Calculated properties

compound & space group & system & method & remark & result & experiment \\
\hline
Li2PtSn & F-43m & - & optB88-vdW & - & volume 16.4 Å³ per atom & - \\
Ga3Al2As5 & R3m & - & PET-OMat-S (machine-learned potential) & - & mean lattice thermal conductivity at 300 K 28.37 W/(m K); lattice thermal conductivity across the c axis at 300 K 32.59 W/(m K); lattice thermal conductivity along the c axis at 300 K 19.92 W/(m K); mean lattice thermal conductivity at 300 K with a single isotope of each element 28.76 W/(m K) & - \\
ScAl3N4 & R3m & (0001) biaxial strain, ε = -0.75% & PBEsol & - & volume 11.2 Å³ per atom & - \\
Ba2SrTiSn2O9 & P-3m1 & - & rigid-ion Morse (force field) & - & bulk modulus 157 GPa & - \\
GaB2P3 & P3m1 & (0001) biaxial strain, ε = +0.8% & WC & - & energy relative to the unstrained cell 1.148 meV/atom; mean in-plane stress, positive in tension 1.930 GPa & - \\
WTa2 & P-1 & - & r2SCAN & - & lowest optical phonon at the zone centre (negative if imaginary) 104.7 cm⁻¹ & - \\
Sr2Mn2OTe2F2 & I4/mmm & -1% [110] uniaxial strain & r2SCAN & - & largest spin moment on one atom 4.134 μB; energy relative to the unstrained cell 0.626 meV/atom; uniaxial stress, positive in tension -0.991 GPa & - \\
MnCoIrSn & Pmmm & - & r2SCAN & doubtful: it relaxed to a cell whose proportions differ from the given one's by over 8% & lowest optical phonon at the zone centre (negative if imaginary) 93.04 cm⁻¹ & - \\
RhPtZnIn & Pmmm & - & PBEsol & - & volume 15.2 Å³ per atom & - \\
Ba3Sc4O9 & R3 & in the unit cell of Ba3Lu4O9 & r2SCAN & without LO-TO splitting & highest zone-center phonon 617 cm⁻¹ & - \\
wurtzite BeO & P63mc & -1.5% uniaxial strain along [0001] & PET-OMAD-S (machine-learned potential) & - & volume 6.8 Å³ per atom & unstrained BeO (P63mc): volume = 6.90 Å³/atom (diffraction) \\
Mo5Sn & Cmmm & - & HSE06 & - & calculated band gap 0.00 eV & - \\
HfAg2Zn & Fm-3m & - & r2SCAN & - & volume 17.3 Å³ per atom & - \\
TiNbS3Se & Cm & - & optB86b-vdW & - & density of states within about 0.2 eV of the Fermi level 0.471 states/eV per atom & - \\
Rb2SrCd2S4 & C2/m & +1% biaxial strain in the (001) plane & DD-RSH-CAM & - & calculated smallest direct gap 3.582 eV & - \\
Sc2FeRu & P4/mmm & - & r2SCAN & doubtful & highest zone-centre vibration of the computed cell 290.8 cm⁻¹ & - \\
CdHg2Zn3Se6 & Pmm2 & - & PBEsol+D3(BJ) & doubtful: it includes the strain energy of another functional's geometry & formation energy -0.41 eV per atom & - \\
L10 PdCu & - & - & rMS-RPBEl & - & energy relative to the CsCl type structure 1.13 meV/atom & - \\
Li6S2Se & I4/mmm & (001) biaxial strain, ε = -1.5% & r2SCAN & - & lowest optical phonon at the zone centre (negative if imaginary) 123.7 cm⁻¹; mean electronic relative permittivity 3.779; long-wavelength refractive index (mean over directions) 1.944; birefringence (extraordinary less ordinary index) 0.006 & - \\
Hg4S3Te & Amm2 & - & HSE06 & - & volume 28.3 Å³ per atom & - \\
FeMn3Al2 & P4/mmm & - & r2SCAN & doubtful: two programs disagree under PBEsol & lattice constant a 3.014 Å; lattice constant c 8.872 Å & - \\
A15 Nb3Si & Pm-3n & - & HSE06 & - & volume 16.4 Å³ per atom & Nb3Si (Pm-3m): volume = 18.79 Å³/atom (diffraction) \\
Ba2O8IBr3 & C2 & - & SOGGA & doubtful: it includes the strain energy of another functional's geometry & formation energy -0.96 eV per atom & - \\
L21 TaFe2Al & - & (110) biaxial strain, ε = +2.4% & MS2 & - & energy relative to the unstrained cell 20.31 meV/atom; mean in-plane stress, positive in tension 11.08 GPa & - \\
NbV3Ni2 & Fmm2 & - & PET-OMat-S (machine-learned potential) & without LO-TO splitting & highest zone-center phonon 368 cm⁻¹ & - \\
Cu5Sn & F-43m & - & HSE06 & - & density of states within about 0.2 eV of the Fermi level 0.359 states/eV per atom & - \\
HfTiSi2O8 & I-4m2 & - & r2SCAN & - & formation energy -3.24 eV per atom & - \\
Zr3Pd4As4 & I-42m & - & PBEsol+DMFT & - & calculated band gap 0.47 eV & - \\
Ba2TiGeO6 & Fm-3m & - & HSE06+BSE & - & binding energy of the lowest direct exciton 0.612 eV; refractive index at 589 nm with excitons 2.401 & - \\
SrMg4Sc & F-43m & +0.8% uniaxial strain along [110] & PBEsol & - & volume 26.4 Å³ per atom & - \\
TiNi5 & Cmmm & -2% uniaxial strain along [001] & HSE06 & - & calculated band gap 0.00 eV & - \\
PtPbBiO6 & P312 & +2.4% biaxial strain in the (0001) plane, other dimensions held & SevenNet-0 (machine-learned potential) & - & energy relative to the unstrained cell 12.07 meV/atom; mean in-plane stress, positive in tension 5.066 GPa & - \\